First-principles data

formula, symmetry, case, functional, mean atomic volume [Å³/atom], experimental value
TmBi2O4Br, "P4/mmm, No. 123", (001)-plane biaxial strain: +0.75%, PBEsol+U, 16.9, unstrained TmBi2O4Br (P4/mmm): volume = 16.95 Å³/atom (diffraction)
orthorhombic Bi2SiO5, "Cmc21, No. 36", (100)-plane biaxial strain: -1.5%, DFT-r2SCAN, 13.7, -
Mg2C, Fm-3m, +0.75% biaxial strain in the (110) plane, DFT-PBEsol, 13.5, -
AgBC4P4, "P-43m, No. 215", -, MS0, 27.5, -
NbSi2, Cmcm, +2.4% biaxial strain in the (001) plane, DFT-HSE06, 15.3, unstrained NbSi2 (P6222): volume = 14.60 Å³/atom (diffraction)
MgZrCo, "Cmcm, No. 63", -, DFT-HSE06, 18.4, -
Ga2AlN3, "I-4m2, No. 119", -, LAK, 11.3, -
FrCsAgInCl6, "F-43m, No. 216", -, PET-MAD-S 1.6 (machine-learned potential), 29.1, -
Ti4TaV3Mn2, "Amm2, No. 38", uniaxial strain ε = +3% along [100], BEEF-vdW, 14.8, -
Ta4Cr3, "P6/mmm, No. 191", -, rVV10, 15.8, -
RuTi2, "I4/mmm, No. 139", -, r2SCAN-L, 15.3, -
Sc3Bi2S, "Immm, No. 71", -, DFT-HSE06, 23.7, -
CuAg, "P-6m2, No. 187", -, DFT-HSE06, 15.1, -
LiBiOSe, "P4/nmm, No. 129", (001)-plane biaxial strain: -2.25%, DFT-PBEsol, 17.0, -
ordered W0.5Mo0.5S2, "P-6m2, No. 187", uniaxial strain ε = -2% along [11-20], PET-OMAD-S+D3(BJ) (machine-learned potential), 16.2, -
ilmenite-type MgSnO3, -, -, DFT-PBEsol, 11.3, -
Ga3PAsSb, "Imm2, No. 44", -, r2SCAN+SOC, 23.8, -
MoAl, "Fd-3m, No. 227", -, DFT-HSE06, 14.7, -
W2ZnO4, Fd-3m, -2.25% biaxial strain in the (111) plane, DFT-HSE06, 10.9, -
La5LiS8, I-4, -, DFT-r2SCAN, 23.7, -
Rh2Cu3, "I4/mmm, No. 139", at 8 GPa, DFT-PBEsol, 11.9, -
LuScIn2N4, P2/m, -, DFT-PBEsol, 12.4, -
ordered CrS1.5Se0.5, "P3m1, No. 156", at 6 GPa, PET-MAD-S 1.6+D3(BJ) (machine-learned potential), 15.1, -
MnP-type NiSi, Pnma, -, DFT-HSE06, 11.8, volume = 12.15 Å³/atom (diffraction)